First-principles data

With r2SCAN meta-GGA, we obtain for Ni₅Sb [Cmmm] an average volume per atom of 11.8 Å³ per atom.
Calculations on TiTaNbIr [F-43m] with SevenNet-0 (machine-learned potential) yield an average volume per atom of 16.5 Å³ per atom.
Calculations on AlCuNi₂ [I4/mmm] with DFT-LDA yield an average volume per atom of 10.8 Å³ per atom.
Calculations on Al₂Fe₂La₂C [C2/m] with MS-PBEl yield an average volume per atom of 18.8 Å³ per atom.
With r2SCAN meta-GGA, we obtain for ordered PbSnSe₀.₅Te₁.₅ [R3m] (+1% (0001) biaxial strain) an average volume per atom of 32.6 Å³ per atom.
With r2SCAN meta-GGA, we obtain for ScLa₃S₄ [Pm-3m] an average volume per atom of 24.0 Å³ per atom.
With r2SCAN meta-GGA, we obtain for SnBi₂CaO₆ [R3] (ε_[11-20] = +0.5%, uniaxial) an average volume per atom of 14.8 Å³ per atom.
With SevenNet-0 (machine-learned potential), we obtain for O3-NaTiO2 [R-3m] an average volume per atom of 10.9 Å³ per atom.
Calculations on Hg4Cu4As3P [I4mm] with DFT (PBEsol) yield an average volume per atom of 17.6 Å³ per atom.
With r2SCAN meta-GGA, we obtain for Ga₂MgSiN₄ [I-42m] (+1.5% (001) biaxial strain) an average volume per atom of 11.1 Å³ per atom.
Calculations on InB₃Sb₄ [Cm] with OFR2 yield an average volume per atom of 21.7 Å³ per atom.
With DFT-LDA, we obtain for Cu2SiS3 [Imm2] (-1.5% biaxial strain in the (010) plane) an average volume per atom of 16.4 Å³ per atom.
With PET-OMAD-S (machine-learned potential), we obtain for half-Heusler IrTiSb [F-43m] an average volume per atom of 19.1 Å³ per atom.
Calculations on MgCd2S2Se [I-4m2] (+1.6% biaxial strain in the (001) plane) with r2SCAN meta-GGA yield an average volume per atom of 25.7 Å³ per atom.
With DFT (PBEsol), we obtain for Ga₂AgLiTe₄ [I-4] (ε_[110] = +1.2%, uniaxial) an average volume per atom of 29.6 Å³ per atom.
Experiment gives unstrained CaO (Fm-3m) a volume of 13.94 Å³/atom (298 K, diffraction). With r2SCAN meta-GGA, we obtain for rock-salt CaO [Fm-3m] (+3% uniaxial strain along [110]) an average volume per atom of 14.1 Å³ per atom.